First-principles data

Within r2SCAN, a (11-20) slab of Mg3ZnO4 (R-3m) (4.5 Å film) is found to have an electron affinity of 3.26 eV. A (001) slab of SnS2 (tin(IV) sulfide) (Fd-3m) (10.6 Å film) was studied in PBE, where its mean distance to the nearest neighbour equals 2.550 Å, its distance between the film's outermost nuclei equals 8.412 Å and its shortest distance between two atoms equals 2.491 Å. A neutral selenium antisite on the tellurium site (Se_Te) in In2Ga2Se3Te (P3m1) (32-atom cell, from the pure elements) was studied in PBE+D3 (remark: doubtful: it includes the strain energy of another functional's geometry), where its defect formation energy equals -0.72 eV. YInAl10N12 (P-1) was studied in PET-OMat-S (machine-learned potential), where its energy of formation equals -1.06 eV per atom. CdHgSSe (P3m1) was studied in r2SCAN, where its lattice constant a equals 4.275 Å and its lattice constant c equals 6.967 Å. Within PET-OMAD-S (machine-learned potential), a neutral carbon monovacancy (V_C) (next to 2 Ti and 4 Zr) in Zr4TiC5 (C2/m) (30-atom cell, from the pure elements) is found to have a defect formation energy of 0.80 eV. Within r2SCAN, a (110) slab of LiGe2N3 (Cmc2_1) (4.8 Å film) is found to have a computed band gap of 2.56 eV. In experiments on bulk LiGe2N3 (Cmc21), the band gap is 4.16 eV. Within LDA, a (11-20) slab of SiC (silicon carbide) (R3m) (6.2 Å film) (remark: doubtful: it includes the strain energy of another functional's geometry) is found to have a surface energy of 2.95 J/m². In the lab, SiC (phase not stated) shows a mean surface energy of 2.8 J/m² (ceramic).